Formula; Space group; Theory; Heat of formation [eV per atom]; experiment
CsK2Np2O7; P21/m; r2SCAN; -2.78; -
NiPd3Au2; Cmmm; r2SCAN; -0.04; -
D022 VPt3; -; r²SCAN0; -0.68; formation enthalpy = -0.284 eV/atom (direct synthesis calorimetry at 1473 K)
Sm3NS3; Pnma; r2SCAN; -2.25; -
Sm3Ga; Pm-3m; r2SCAN; -0.29; -
Ca2La2N3; C2/m; r2SCAN; -1.24; -
half-Heusler LuPtBi; F-43m; PBE0; -1.19; -
(O2)RhF5; C2/m; r²SCAN+rVV10; -1.14; -